DFT results

CdNa2Se4Sn [C2/m, #12], -1.5% biaxial strain in the (010) plane by GGA-PBEsol -> strain energy 2.903 meV per atom, ⟨σ∥⟩ (tension positive) -1.250 GPa
Mo2Se7TeW2 [Pm, #6] by r²SCAN+rVV10 (remark: doubtful: it includes the strain energy of another functional's geometry) -> heat of formation -0.59 eV/atom
CdSeSnTe [R3m, #160] by rVV10 (remark: without LO-TO splitting) -> highest optical phonon frequency at Γ 124 1/cm
GaN6Sc4Y [P4mm, #99], at 6 GPa by HSE -> computed band gap Eg 0.92 eV
GaTaCGe [P3m1], -1% biaxial strain in the (0001) plane by GGA-PBE -> strain component in the direction normal to (0001) 0.631 %
CaGeLi2O4 [I-42m, #121], -1% biaxial strain in the (001) plane by GGA-PBEsol -> average electron effective mass 0.47 mₑ
B1 ClLi by GGA-PBEsol -> bulk modulus B0 35 GPa; vs measured: bulk modulus = 29.7 GPa (ultrasonic)
AsBInP [Pmn21, #31] by GGA-PBEsol -> crystallographic density Dx 5.149 g cm⁻³, ⟨dNN⟩ 2.125 Å, unit-cell parameter a 3.692 Å, length of lattice vector b 7.599 Å, unit-cell parameter c 5.322 Å, mean bond length between the B site and its 4 nearest neighbours 2.108 Å
O7Tl4V2 [P-3m1, #164] by HSE -> computed band gap Eg 3.44 eV
Ag3AsCa3P2 [P-62m, #189], P-62m order with 44% unlike pairs by r²SCAN+D3(BJ)-ATM -> E − E(P-62m order, 67% unlike pairs) 3.925 meV per atom
AsSbSTe2, sheet, +3.2% biaxial strain in its plane by GGA-PBE (remark: doubtful) -> E_vac − E_CBM 5.36 eV
ordered In0.75Al0.25N [Pm, #6] by optB88-vdW -> average electron effective mass 0.08 mₑ
PTa [P63/mmc, #194] by GGA-PBEsol -> lowest ω_opt(Γ) (< 0 if imaginary) 148.8 1/cm
InP [P63/mmc, #194] by GFN1-xTB (tight binding) -> bulk modulus B0 91 GPa; vs measured: InP (zincblende, F-43m): bulk modulus = 72.3 GPa (300 K, derived from measured elastic stiffnesses)
Se4Sn3Te2 [P-3m1, #164] by PBEsol+D3(BJ) (remark: doubtful: the k-mesh, or the interpolation on it, may be too coarse) -> density of states within about 0.2 eV of the Fermi energy 0.281 states/eV per atom
AlAsPSb [P3m1, #156] by MACE-MPA-0 (machine-learned potential) (remark: doubtful: it relaxed to a cell whose proportions differ from the given one's by over 8%) -> heat of formation -0.13 eV/atom
Cr3Ru3P2 [Pm], +1% biaxial strain in the (010) plane by GGA-PBEsol -> computed band gap Eg 0.00 eV
NbRuB [P-62m], +1.5% uniaxial strain along [11-20] by PW91 -> density of states within about 0.2 eV of the Fermi energy 0.661 states/eV per atom
LiMgSn [F-43m, #216] by PBE+D3(BJ) -> mean atomic volume 21.6 Å3/atom
Ti2TaCo3 [Cm], -1.6% uniaxial strain along [001] by r²SCAN -> mean atomic volume 13.3 Å3/atom
B1 BrRb, -3% uniaxial strain along [001] by LDA -> hole effective mass (harmonic mean over directions) 1.204 mₑ
wurtzite ZnS [P63mc] by r²SCAN -> mean atomic volume 19.5 Å3/atom; vs measured: volume = 19.81 Å³/atom (diffraction)
PtNiAl2 [Pmn21] by GGA-PBE -> first-shell Pt bond distance (max.) 2.773 Å
AlBN2 [Amm2, #38] by rVV10 -> unit-cell parameter a 6.569 Å, length of lattice vector b 2.789 Å, unit-cell parameter c 15.01 Å, crystallographic density Dx 2.383 g cm⁻³, ⟨dNN⟩ 1.564 Å, shortest bond length from N to its first coordination sphere 1.388 Å
HfMoN3Zr [P3m1, #156] by GGA-PBE -> mean atomic volume 11.5 Å3/atom
NiAs-type CrSe [P63/mmc], +1.8% shear strain between [1-100] and [0001] by GGA-PBE (remark: not the ground state) -> magnetic moment per atom 1.90 μB/atom
CHfNSi [P4/mmm, #123] by GGA-PBE (remark: without LO-TO splitting) -> highest optical phonon frequency at Γ 588 1/cm
SbScSe2Te [R3m, #160] by PBE+D3(BJ) -> heat of formation -0.85 eV/atom
MgZnO2 [P3m1] by HSE06@PBE -> computed band gap Eg 3.30 eV; vs measured: Mg0.5Zn0.5O (alloy): band gap = 4.5 eV (film)
ordered Al0.375Ga0.625N [Pmm2, #25] by HSE06@PBE -> computed band gap Eg 2.65 eV
NbO6Pb2Ti [P4/mmm, #123] by MACE-MPA-0 (machine-learned potential) -> lowest ω_opt(Γ) (< 0 if imaginary) -71.97 1/cm
palmierite-type O8P2Sr3 by GGA-PBEsol -> average electron effective mass 0.44 mₑ